{"compound": "monoclinic ordered PtGe0.5Si0.5", "space_group": "P21/m", "system": "(010)-oriented surface, 7.3 Å thick film", "method": "RPBE", "work function [eV]": 4.63}
{"compound": "orthorhombic ordered Ta0.5Nb0.5N", "space_group": "Amm2", "system": "(100)-oriented surface, 10.3 Å thick film", "method": "PW91", "work function [eV]": 4.22}
{"compound": "W", "system": "(111)-cut slab, roughly 7 Å in thickness, outermost W sites occupied by Au", "method": "DFT-PBE", "work function [eV]": 4.83}
{"compound": "orthorhombic LaPt2GeSi", "space_group": "Pmm2", "system": "(010)-oriented surface, 10.8 Å thick film", "method": "DFT-PBE", "work function [eV]": 3.82}
{"compound": "trigonal Zr2NbC2N", "space_group": "P-3m1", "system": "(10-10)-oriented surface, 11.2 Å thick film", "method": "DFT-PBE", "work function [eV]": 3.63}
{"compound": "bct Sn", "space_group": "I4/mmm", "system": "(110)-oriented surface, 15.1 Å thick film", "method": "DFT-PBE", "work function [eV]": 3.97, "observed": "Sn (I41/amd): work function 4.38 eV (average of many determinations)"}
{"compound": "NiSi", "space_group": "Pmmn", "system": "(100) surface, 9.0 Å film", "method": "DFT-PBE", "work function [eV]": 4.77, "observed": "NiSi (Pnma): work function 4.82 eV"}
{"compound": "RuCoGeSi", "space_group": "P21", "system": "(100) surface, 13.9 Å film", "method": "DFT-PBE", "work function [eV]": 4.43}
{"compound": "orthorhombic WGeSi", "space_group": "Cmcm", "system": "(001)-oriented surface, 6.9 Å thick film", "method": "DFT (LDA)", "work function [eV]": 4.58}
{"compound": "orthorhombic ordered PdGe0.5Si0.5", "space_group": "Pmn21", "system": "(100)-oriented surface, 5.2 Å thick film", "method": "revPBE", "work function [eV]": 4.31}
{"compound": "NbTa2O6", "space_group": "P-3m1", "system": "(10-10) surface, 12.6 Å film", "method": "DFT (r2SCAN)", "work function [eV]": 4.13}
{"compound": "cubic Pd3Li", "space_group": "Pm-3m", "system": "(111)-oriented surface, 4.5 Å thick film", "method": "DFT-PBE", "work function [eV]": 4.75}
{"compound": "tetragonal KNi2S2", "space_group": "I4/mmm", "system": "(101)-oriented surface, 11.0 Å thick film", "method": "DFT-PBE", "work function [eV]": 4.22}
{"compound": "ordered Sb2Se1.5Te1.5", "system": "P incorporated on the Te sublattice (P_Te) (site 3 of 3) in a sheet, 1 of 6 replaced", "method": "DFT-PBEsol", "remark": "doubtful", "work function [eV]": 5.15}
{"compound": "Mo3Se4", "space_group": "R-3m", "system": "sheet, 2 layers", "method": "optB88-vdW", "work function [eV]": 5.04}
{"compound": "SrMgScCd", "system": "(110) film, about 8 Å thick", "method": "DFT-PBE", "work function [eV]": 3.12}
{"compound": "rhombohedral graphite (C)", "system": "freestanding sheet, number of layers: 3", "method": "DFT (LDA)", "remark": "doubtful", "work function [eV]": 4.52, "observed": "C (graphene, P63/mmc): work function 4.34 eV (monolayer, film)"}
{"compound": "monoclinic ScVB2", "space_group": "P21/m", "system": "(010)-oriented surface, 6.1 Å thick film", "method": "DFT-PBE", "work function [eV]": 3.64}
{"compound": "D022 VAl3", "space_group": "I4/mmm", "system": "(100) surface, 9.4 Å film", "method": "DFT-PBE", "work function [eV]": 4.40}
{"compound": "monoclinic MnFe2CoNi2", "space_group": "P2/m", "system": "(001)-oriented surface, 6.1 Å thick film", "method": "DFT-PBE", "work function [eV]": 4.79}
{"compound": "Ag", "space_group": "Fm-3m", "system": "(111) surface, 14.0 Å film", "method": "PBE+D3", "work function [eV]": 4.45, "observed": "work function 4.6 eV (fcc, (111) face, 300 K, UPS secondary electron cutoff)"}
{"compound": "D023 ZrAl3", "space_group": "I4/mmm", "system": "(100)-oriented surface, 10.0 Å thick film", "method": "DFT-PBE", "work function [eV]": 4.26, "observed": "ZrAl3 (phase not stated): work function 3.31 eV (1400 K, approximate)"}
{"compound": "orthorhombic ordered Ta0.25Nb0.75N", "space_group": "Imm2", "system": "(100)-oriented surface, 7.4 Å thick film", "method": "DFT-PBE", "work function [eV]": 3.58}
{"compound": "orthorhombic ordered W0.5Mo0.5O3", "space_group": "Amm2", "system": "freestanding sheet, number of layers: 2", "method": "DFT-PBE", "remark": "doubtful", "work function [eV]": 8.74}